Simulation summary

CsHgInCl6 (space group P312, #149)
functional: PBEsol
theoretical smallest direct gap: 2.889 eV

Cs2MgH4 (space group I4/mmm, #139)
functional: DD-RSH-CAM
theoretical smallest direct gap: 5.493 eV

RbIF6 (space group R-3m)
functional: PBEsol
theoretical smallest direct gap: 4.082 eV

AgGaO2 (space group I-42d), -1.2% uniaxial strain along [110]
functional: r2SCAN
theoretical smallest direct gap: 0.549 eV
lab value: unstrained AgGaO2 (Pna21): band gap 2.19 eV (powder)

CsKNb2O6 (space group R3m)
functional: HSE06
theoretical smallest direct gap: 4.246 eV

BeO (space group I4/m)
functional: r2SCAN
theoretical smallest direct gap: 7.186 eV
lab value: BeO (wurtzite, P63mc): band gap 10.6 eV

InAl2P2As (space group I-4m2, #119), -1.2% uniaxial strain along [110]
functional: HSE06
theoretical smallest direct gap: 2.480 eV

K2Na2TiTe4 (space group C222, #21), -1% biaxial strain in the (100) plane
functional: HSE06
theoretical smallest direct gap: 2.149 eV
energy relative to the unstrained cell: 0.373 meV/atom
mean in-plane stress, positive in tension: -0.138 GPa

MgAl2SnO6 (space group R3, #146)
functional: DD-r2SCANH+SOC
theoretical smallest direct gap: 6.819 eV

LiHfIrSn (space group F-43m, #216)
functional: HSE06
theoretical smallest direct gap: 2.916 eV

KNa2MgH5 (space group Immm, #71)
functional: HSE06
theoretical smallest direct gap: 4.479 eV

ScBiO3 (space group Cc)
functional: PBEsol
theoretical smallest direct gap: 2.761 eV

TiSiC2 (space group P63mc, #186)
functional: GLLB-SC
theoretical smallest direct gap: 2.001 eV

ordered Sc0.5Al0.5N (space group P3m1, #156), +2% biaxial strain in the (11-20) plane, other dimensions held
functional: RS-DDH
theoretical smallest direct gap: 4.502 eV

ordered Cs0.5K0.5NaSe (space group P4mm, #99), on the lattice of CsKNa2S2
functional: DD-RSH-CAM
theoretical smallest direct gap: 4.122 eV

ZnO (space group I4cm, #108), -4.5% biaxial strain in the (110) plane
functional: DD-r2SCANH
theoretical smallest direct gap: 3.345 eV
lab value: unstrained ZnO (hexagonal, P63mc): band gap 3.3 eV